Within HSE06, Rb₃BAs₂ (space group C2/c, monoclinic) is found to have a mean atomic volume of 35 A^3/atom. Experiment gives it a volume of 34.62 Å³/atom (diffraction).
Within HSE06, V3Ni (space group Pm-3n) is found to have a mean atomic volume of 12 A^3/atom.
Within PET-OMAD-S (machine-learned potential), Mg₂ZnN₂ (space group I4/mmm, tetragonal) is found to have a mean atomic volume of 12 A^3/atom.
In2GaAlP4 (space group Pm) (-1% uniaxial strain along [010]) was studied in SCAN+rVV10, where its mean atomic volume equals 23 A^3/atom.